Simulation summary

Task: estimate the SevenNet-l3i5 (machine-learned potential) result for ordered Hg0.5Zn0.5S (space group P3m1, no. 156).
Answer: polycrystalline shear modulus in the Voigt-Reuss-Hill approximation 18.78 GPa, Hill-averaged Young's modulus 50.73 GPa, C11 77.40 GPa, C12 45.64 GPa, C13 39.26 GPa and C33 109.8 GPa

Task: estimate the PBE result for GaAlN2 (space group P3m1) (-2.4% biaxial strain in the (11-20) plane).
Answer: min. optical phonon freq. at Γ (imag. as negative) 113.9 cm⁻¹, mean high-frequency relative permittivity 5.103 and zero-frequency electronic refractive index (directional average) 2.259
In the lab, Al0.5Ga0.5N (alloy, P63mc) shows an electronic permittivity of 4.4 (film, in the basal plane, infrared ellipsometry).

Task: estimate the PBE result for CoNiPt2Si2 (space group R-3m, no. 166).
Answer: DOS within ~0.2 eV of EF 0.683 states/eV per atom, degree of spin polarisation around EF -51.99 % and maximum spin magnetic moment on a single atom 1.573 μB

Task: estimate the GW (G0W0@PBE) result for α-BeCl2 (space group Ibam, no. 72) (ε_biax = +3.6% in the (001) plane).
Answer: calculated band gap Eg 9.21 eV

Q: What does PBE give for O6Pb2SnTi (space group P4/mmm, no. 123) (pressurized to 10 GPa)?
A: The length of lattice vector a is 3.984 Å, the cell length c is 7.920 Å, the calculated density is 8.944 g/cm³, the average nearest-neighbor distance ⟨dNN⟩ is 2.120 Å, the shortest bond length from O to its first coordination sphere is 1.908 Å and the longest O–neighbour distance in the first coordination sphere is 2.052 Å.

Task: estimate the PET-OMat-S (machine-learned potential) result for Si2N2O (space group Cmc21) (+0.5% biaxial strain in the (001) plane).
Answer: average volume per atom 12.3 Å^3/atom
In the lab, unstrained Si2N2O (Cmc21) shows a volume of 11.82 Å³/atom (diffraction).

Q: What does WC give for wurtzite InP (space group P63mc) (-1% biaxial strain in the (0001) plane)?
A: The average volume per atom is 25.2 Å^3/atom.
In the lab, unstrained InP (F-43m) shows a volume of 25.27 Å³/atom (diffraction).

Task: estimate the PBE+D3(BJ) result for HfS2Se2Ta (space group Pm, no. 6).
Answer: shortest bond length from Se to its first coordination sphere 2.594 Å and longest Se–neighbour distance in the first coordination sphere 2.660 Å